Calculations on ordered LaYO2I1.5Br0.5 in I4mm with rev-vdW-DF2 (remark: doubtful) yield a m_h* (harmonic average over directions) of 0.698 mₑ.
With r²SCAN, we obtain for HfHg3Zr2 in I4/mmm (at the lattice parameters of HfZr2Zn3) an average nearest-neighbour interatomic distance of 2.856 Å and an average Hg-site bond length (8 nearest neighbors) of 2.865 Å.
With r²SCAN, we obtain for Ni2PdPtSi4 in P1 (P1-type order, 33% pairs of dissimilar atoms) a mass density of 8.198 g cm⁻³, an average nearest-neighbour interatomic distance of 2.326 Å, a lattice parameter a of 6.347 Å, a unit-cell parameter b of 6.799 Å and a unit-cell parameter c of 8.663 Å.
With GGA-PBEsol, we obtain for Ca8Cl8SeTe3 in C2/m a formation energy from the elements of -1.96 eV atom⁻¹.
With PET-OMat-S (machine-learned potential), we obtain for Co3Ni in P6_3/mmc a volume per atom of 10.8 Å^3/atom.
Calculations on OSiY in R-3m with MS1 yield a strong-absorption onset (α = 10 μm⁻¹) of 2.192 eV, a 589 nm reflectivity of 33.11 %, a n(589 nm) of 3.681, an optical constant k at λ = 589 nm of 0.319, a n(193 nm) of 1.734 and an optical constant k at λ = 193 nm of 1.644.
Calculations on CdCl6Sn in P312 with PBEsol+D3 (remark: without LO-TO splitting) yield a highest optical phonon frequency at Γ of 303 cm⁻¹.
With r²SCAN, we obtain for Br2Cl4K2Mn in I4/mmm (+2.4% axial strain in the [001] direction) a net magnetization of 0.33 Bohr magnetons per atom.
With MS0, we obtain for YAlCO in R-3m (-0.8% uniaxial strain along [11-20]) (remark: doubtful) a m_e* of 0.40 mₑ.
With M05, we obtain for AlCuSSe in P1 (P1-type order, 58% pairs of dissimilar atoms) a calculated VBM–CBM gap of 3.75 eV.
With MACE-MPA-0 (machine-learned potential), we obtain for Pd6SbTa in P4/mmm a volume per atom of 16.3 Å^3/atom.
Calculations on FeNb2O9Pb3 in P-3m1 with GGA-PBEsol yield a volume per atom of 12.9 Å^3/atom.
Calculations on Sc3GeN in Pm-3m (at 3 GPa) with HSE12 yield a volume per atom of 15.9 Å^3/atom.
Calculations on Sc2Ni6B in Fm-3m with WC (remark: doubtful: the average over energy may be far from the value at the Fermi level itself, and can even change the other way) yield an electronic DOS in a window of about ±0.2 eV centered on the Fermi energy of 0.702 states/eV per atom.
With AM05, we obtain for MgPbSnTe4Zn in P2/m (remark: doubtful: it includes the strain energy of another functional's geometry) a formation energy from the elements of -0.37 eV atom⁻¹.
Calculations on In4SeS in R-3m (at 2 GPa) with r²SCAN yield a volume per atom of 25.1 Å^3/atom.
With TM, we obtain for Mn2FeNi2CoAl2 in P-4m2 a net magnetization of 1.12 Bohr magnetons per atom.
Calculations on CuNiPt2 in P-1 with GGA-PBEsol (remark: without LO-TO splitting) yield a highest optical phonon frequency at Γ of 242 cm⁻¹.
With r²SCAN, we obtain for InScTe2 in R-3m a formation energy from the elements of -1.01 eV atom⁻¹.
With PBEsol+D3, we obtain for CdCu3MgSn in P6_3mc an electronic DOS in a window of about ±0.4 eV centered on the Fermi energy of 0.230 states/eV per atom.
Calculations on MnCdS2 in P-4m2 with r2SCAN+rVV10 (remark: not the ground state) yield a net magnetization of 1.25 Bohr magnetons per atom.
With MS-PBEl, we obtain for In2Se4SnZn in I-42m a volume per atom of 27.7 Å^3/atom.
With SevenNet-l3i5 (machine-learned potential), we obtain for B5GaP6 in P3m1 (under biaxial strain of +1.5% in the (10-10) plane) a volume per atom of 12.9 Å^3/atom.
Calculations on InS in Pnnm with GLLB-SC yield a m_h* (harmonic average over directions) of 0.608 mₑ.
Calculations on C30H15IN9 in P1 (at 2 GPa) with MACE-MPA-0+D3(BJ) (machine-learned potential) yield a volume per atom of 11.2 Å^3/atom. When C30H15IN9 (P1) at ambient pressure is measured, the volume is 12.48 Å³/atom (293 K, diffraction).
Calculations on K2SBr3Cl3 in Fmm2 with r²SCAN yield a lattice parameter a of 9.949 Å, a unit-cell parameter b of 10.13 Å, a unit-cell parameter c of 10.10 Å, a mass density of 2.979 g cm⁻³ and an average nearest-neighbour interatomic distance of 2.652 Å.
With HSEsol, we obtain for GaSiP in R3m a calculated minimum direct band gap of 2.063 eV and a m_h* (harmonic average over directions) of 0.274 mₑ.
Calculations on ordered Hg0.4Cd0.6Se0.8Te0.2 in Imm2 (under biaxial strain of -1% in the (100) plane) with r²SCAN (remark: doubtful: the gap is so narrow that the bands may be crossed or inverted) yield a calculated minimum direct band gap of 0.114 eV.
Calculations on CdCo4Pt5 in P4/mmm (at the lattice parameters of Co4Pt5Zn) with r²SCAN yield an electronic DOS in a window of about ±0.2 eV centered on the Fermi energy of 0.709 states/eV per atom, a spin polarization ratio near the Fermi energy of -60.59 %, a maximum spin magnetic moment on a single atom of 2.167 μB and an orbital part of the moment on the most strongly magnetic element of 0.106 μB.
Calculations on Ag4S3 in I4_1/amd with PET-OMat-S (machine-learned potential) (remark: without LO-TO splitting) yield a highest optical phonon frequency at Γ of 339 cm⁻¹.
With r²SCAN, we obtain for L21 Rh2SnZr an electronic DOS in a window of about ±0.2 eV centered on the Fermi energy of 0.881 states/eV per atom and a mean carrier speed at the Fermi energy of 3.109 10⁵ m/s.
With HSE, we obtain for Au5Os4 in I4/mmm a calculated VBM–CBM gap of 0.00 eV.